{"formula": "LiCaCO3F", "sg": "P-6m2, #187", "xc": "TASK", "remark": "doubtful", "harmonic average of the effective mass of holes over crystal directions [m0]": 1.599}
{"formula": "Mo2C", "sg": "P-31m", "xc": "GGA-PBEsol", "heat of formation [eV per atom]": -0.19, "experiment": "Mo2C (phase not stated): formation enthalpy -10.9 kcal/mol (298 K)"}
{"formula": "Nb2Ni3RhAl6", "sg": "I4mm", "xc": "PET-OMat-S (machine-learned potential)", "aggregate shear-wave velocity V_S [km/s]": 3.470, "Debye temperature Θ_D from the average sound velocity [K]": 479.5}
{"formula": "KRhO2", "sg": "Fd-3m, #227", "xc": "r²SCAN", "heat of formation [eV per atom]": -1.26}
{"formula": "orthorhombic LaTaO4", "case": "+3% biaxial strain in the (100) plane, other dimensions held", "xc": "HSE", "remark": "without LO-TO splitting", "ω_max(Γ) [cm^-1]": 836, "experiment": "unstrained LaTaO4 (P21/c): highest zone-centre phonon 832 cm⁻¹ (polycrystal, 97.5% dense, infrared reflectivity fit)"}
{"formula": "Zr4CoNi", "sg": "I422", "xc": "GGA-PBEsol", "volume per atom [Å³/atom]": 17.6}
{"formula": "ordered CdS0.5Te0.5", "sg": "Pmn2_1, #31", "case": "at 0.5 GPa", "xc": "GGA-PBEsol", "lowest Γ-point phonon frequency excluding acoustic modes (imaginary reported as negative) [cm^-1]": 30.49}
{"formula": "ordered LiMgSb0.5As0.5", "sg": "P4mm, #99", "xc": "PBEsol+D3", "remark": "without LO-TO splitting", "ω_max(Γ) [cm^-1]": 382}
{"formula": "WPt2", "sg": "Immm", "case": "+2% biaxial strain in the (001) plane", "xc": "HSE", "calculated E_g [eV]": 0.00}
{"formula": "Fe2RuIn3", "sg": "P4/mmm", "xc": "WC", "electronic DOS in a window of about ±0.2 eV centered on the Fermi energy [states/eV per atom]": 1.084, "electron spin polarization in an energy window around E_F [%]": -64.98, "highest spin magnetic moment among all atomic sites [μB]": 2.033}
{"formula": "KNa2VO8", "sg": "I-42m", "xc": "r²SCAN", "heat of formation [eV per atom]": -1.37}
{"formula": "Ru3ZnSi2", "sg": "P4/mmm, #123", "xc": "r²SCAN", "volume per atom [Å³/atom]": 12.7}